Ba<sub>3</sub>Ag<sub>3</sub>Sn (space group C2/m) by r²SCAN => volume 35 Å³ per atom
BaMgGe (space group P6<sub>3</sub>/mmc) by r²SCAN => volume 31 Å³ per atom; vs measured: BaMgGe (P4/nmm): volume = 28.42 Å³/atom (diffraction)
Ca<sub>2</sub>RhO<sub>3</sub> (space group Immm) by r²SCAN => volume 13 Å³ per atom
MgAg<sub>4</sub>Au (space group C2/m) by r²SCAN => volume 17 Å³ per atom
CrRuRhGe (space group F-43m) by r²SCAN => volume 14 Å³ per atom
Zr2CoPd (space group Amm2) by r²SCAN => volume 18 Å³ per atom
Sr<sub>2</sub>Rh<sub>4</sub>InGe<sub>3</sub> (space group P-4m2) by r²SCAN => volume 19 Å³ per atom
TlY(SO<sub>4</sub>)<sub>2</sub> (space group P-3m1) by r²SCAN => volume 17 Å³ per atom
Tl2U2HfSe6 (space group C2/m) by r²SCAN+rVV10 => volume 30 Å³ per atom
MgTi<sub>2</sub>Se<sub>4</sub> (space group C2/m) by r²SCAN => volume 21 Å³ per atom
Li<sub>2</sub>CrO<sub>2</sub> (space group Immm) by r²SCAN+U => volume 10 Å³ per atom
Ti<sub>3</sub>CoAl<sub>3</sub>Ge<sub>2</sub> (space group P-62m) by r²SCAN => volume 15 Å³ per atom
La6Ge3SeS2 (space group C2/m) by r²SCAN+rVV10 => volume 29 Å³ per atom
Ba6PtAu2O (space group P21/c) by r²SCAN => volume 35 Å³ per atom
Rh<sub>2</sub>CuZn (space group Cm) by r²SCAN => volume 13 Å³ per atom
Sc<sub>2</sub>Mn<sub>2</sub>Sn<sub>2</sub>C (space group C2/m) by r²SCAN => volume 18 Å³ per atom
HfAuZn (space group P-6m2) by r²SCAN => volume 17 Å³ per atom
U3Co4Ge7 (space group I4/mmm) by r²SCAN => volume 17 Å³ per atom
Mg<sub>5</sub>NiPt<sub>6</sub> (space group Immm) by r²SCAN => volume 15 Å³ per atom
ordered Hf<sub>0.5</sub>Ti<sub>1.5</sub>N (space group Amm2) by r²SCAN => volume 13 Å³ per atom
BaMg<sub>5</sub> (space group F-43m) by r²SCAN => volume 29 Å³ per atom
Ca<sub>2</sub>NiPd<sub>3</sub> (space group R-3m) by r²SCAN => volume 18 Å³ per atom
Mg2In5Bi (space group Pbam) by r²SCAN => volume 25 Å³ per atom
Cr<sub>2</sub>Ti<sub>2</sub>O<sub>7</sub> (space group C2/m) by r²SCAN+U => volume 12 Å³ per atom